Calculated properties

EAM (force field) predicts that Ta2AlCo5 (C222) has a volume of 13 Å³ per atom.

MACE-MPA-0+D3(BJ) (machine-learned potential) predicts that potassium scandium selenide (KScSe$_2$) (R3m, #160) has a volume of 26 Å³ per atom.

r2SCAN+rVV10 predicts that the Mg-Co-Sn compound Mg$_2$CoSn (P6$_3$/mmc, #194) (+2% uniaxial deformation along [11-20]) has a volume of 18 Å³ per atom.

WC predicts that the Y-Au-In compound Y$_3$Au$_2$In (P4/mmm, #123) has a volume of 23 Å³ per atom.

vdW-DF3-opt1 predicts that HgMg$_2$S$_2$Se (R3m, #160) has a volume of 25 Å³ per atom.

HSE06 predicts that scandium rhodium boride (ScRh$_3$B$_2$) (P6/mmm, #191) has a volume of 12 Å³ per atom.

r2SCAN gives bismuth tin oxide (Bi$_2$SnO$_5$) (Cmc2$_1$, #36) a volume of 16 Å³ per atom.

LDA predicts that the Hf-Au-Rh compound Hf$_2$Au$_3$Rh (P4mm, #99) has a volume of 17 Å³ per atom.

WC gives AgScSiSe$_4$ (I-4, #82) a volume of 25 Å³ per atom.

LDA gives CoNiCuSn2 (P3m1) a volume of 15 Å³ per atom.

MACE-MPA-0+D3(BJ) (machine-learned potential) predicts that AlCl2I (#12) has a volume of 34 Å³ per atom.

r2SCAN gives Al$_3$PAs$_2$ (P6$_3$mc, #186) (-2% uniaxial deformation along [1-100]) a volume of 22 Å³ per atom.

PBEsol predicts that the La-Ni-Ga compound La$_2$Ni$_2$Ga (Immm, #71) has a volume of 20 Å³ per atom.

BLYP predicts that SiPt (Pm-3m, #221) has a volume of 16 Å³ per atom. As measured, SiPt (Pnma) has a volume of 14.79 Å³/atom (diffraction).

HSE06 predicts that Mg$_7$Se$_2$Te$_5$ (R3m, #160) has a volume of 32 Å³ per atom.

r2SCAN predicts that KIF$_2$ (P6$_3$/mmc, #194) has a volume of 26 Å³ per atom.

PET-OMat-S (machine-learned potential) predicts that Ba3SrCd2S6 (Cm) has a volume of 29 Å³ per atom.

PET-OMat-S (machine-learned potential) gives NbVPd8 (Cmmm) a volume of 15 Å³ per atom.

PET-OMAD-S (machine-learned potential) gives the Ti-Mo-Au compound Ti$_2$MoAu (P4/mmm, #123) a volume of 16 Å³ per atom.

PBEsol gives ZnSiN$_2$ (P3m1, #156) (+0.75% uniaxial deformation along [11-20]) a volume of 10 Å³ per atom.

r2SCAN gives calcium yttrium tin carbide (CaY$_2$SnC) (P4/mmm, #123) a volume of 24 Å³ per atom.

HSE06 gives Ag$_3$BiS$_2$Te$_2$ (C2, #5) a volume of 29 Å³ per atom.

r2SCAN gives C15 YbCo$_2$ (ε$_{biax}$ = +2% in the (001) plane) a volume of 15 Å³ per atom. Experimentally, unstrained YbCo2 (Fd-3m) has a volume of 15.04 Å³/atom (diffraction).

r2SCAN+D3(BJ) predicts that AgCd2InS4 (I-42m) has a volume of 25 Å³ per atom.

PET-OMat-S (machine-learned potential) gives the Rh-Ga-Sn compound Rh$_2$Ga$_2$Sn (P-3m1, #164) a volume of 18 Å³ per atom.

PET-OMAD-S+D3(BJ) (machine-learned potential) predicts that Ba$_2$La$_4$SO$_7$ (R3m, #160) (ε$_{biax}$ = +1.5% in the (0001) plane) has a volume of 21 Å³ per atom.

SevenNet-l3i5 (machine-learned potential) gives zinc-blende CdSe (+1.5% uniaxial deformation along [110]) a volume of 30 Å³ per atom. When unstrained CdSe (P63mc) is measured, the volume is 28.05 Å³/atom (diffraction).

SCAN predicts that the V-Fe-Ga compound VFe$_2$Ga (Fm-3m, #225) has a volume of 11 Å³ per atom.

PBEsol predicts that the V-Ru-Pt-Au compound VRuPtAu (Pmmm, #47) (ε$_{biax}$ = -1.5% in the (100) plane) has a volume of 14 Å³ per atom.

vdW-DF-cx gives InAl3P3Sb (Amm2) a volume of 24 Å³ per atom.

PET-OMAD-S (machine-learned potential) predicts that Ge3SnO8 (P2/m) has a volume of 10 Å³ per atom.

HISS predicts that Cu$_2$CdSnSeTe$_3$ (Cm, #8) (+3% uniaxial deformation along [010]) has a volume of 29 Å³ per atom.